First-principles data

formula & space group & system & method & remark & result & experiment \\
\hline
Cu3Au-type Pt3Sn & - & Cr-for-Sn substitution, 1 of 8 replaced & DFT (PBEsol) & - & density of states within about 0.4 eV of the Fermi energy 0.521 states/eV per atom; spin polarization P close to the Fermi level 26.34 %; total spin moment ms of the cell 3.189 Bohr magnetons; maximum spin magnetic moment on a single atom 2.937 Bohr magnetons & - \\
V4W & R-3m & (0001) slab, 13.0 Å thick film & optB86b-vdW & - & density of states within about 0.2 eV of the Fermi energy 1.481 states/eV per atom & - \\
iron dititanate & Cmcm & (001) slab, 20.0 Å thick film & HISS & - & maximum spin magnetic moment on a single atom 3.553 Bohr magnetons & - \\
Ca4MgTeS4 & Immm & - & SCAN & doubtful: it includes the strain energy of another functional's geometry & excess enthalpy over a mechanical mixture of Immm Ca4MgS5 and Immm Ca4MgTe5 49.03 meV atom⁻¹ & - \\
Y3VPd12 & P4/mmm & neutral missing Y atom (site 2 of 2), 32 atoms/cell & DFT (PBEsol) & - & density of states within about 0.4 eV of the Fermi energy 0.738 states/eV per atom & - \\
Li2TaNbO6 & Pmm2 & F-for-O substitution (next to 1 Nb), 1 of 18 replaced & HSE06 hybrid DFT & doubtful: it includes the strain energy of another functional's geometry & substitutional energy -0.26 eV & - \\
Ag5RhCo6Al4 & Fmm2 & - & HSEsol & doubtful: it includes the strain energy of another functional's geometry & excess enthalpy over a mechanical mixture of Pm Rh3Co3Al2 and Pm Ag3Co3Al2 22.91 meV atom⁻¹ & - \\
YScCu2 & P4/mmm & (110) slab, 9.4 Å thick film & HSE06 hybrid DFT & - & work function φ 3.35 eV & - \\
gamma-tellurium dioxide & - & (100) slab, 8.6 Å thick film & MACE-MPA-0 (machine-learned potential) & - & surface energy σ 0.45 J/m² & - \\
CaYNi2As2 & P63/mmc & Cu substituting for Ni, 1 in 12 & r2SCAN meta-GGA & - & substitutional energy 0.13 eV & - \\
Pt3TeS2Se3 & P3m1 & - & DFT (PBEsol) & doubtful & density of states within about 0.4 eV of the Fermi energy 0.279 states/eV per atom & - \\
Ca3STe2 & P63/mmc & - & PBEsol+D3(BJ) & - & directionally averaged hole effective mass (harmonic mean) 0.318 m₀ & - \\
Pd4BiAs3 & Imm2 & (010) slab, 12.0 Å thick film & HSE12s & - & density of states within about 0.2 eV of the Fermi energy 0.446 states/eV per atom & - \\
ceria (CeO2) & Fm-3m & - & CHGNet 0.3.0 (machine-learned potential) & - & average volume per atom 13.6 Å^3/atom & volume 13.19 Å³/atom (295 K, diffraction) \\
BaGaGeH & P3m1 & (11-20) slab, 10.8 Å thick film & r2SCAN meta-GGA & - & surface energy σ 0.72 J/m² & - \\
Hf2GaN & R3m & (11-20) slab, 6.3 Å thick film & r2SCAN meta-GGA & - & density of states within about 0.2 eV of the Fermi energy 0.546 states/eV per atom & - \\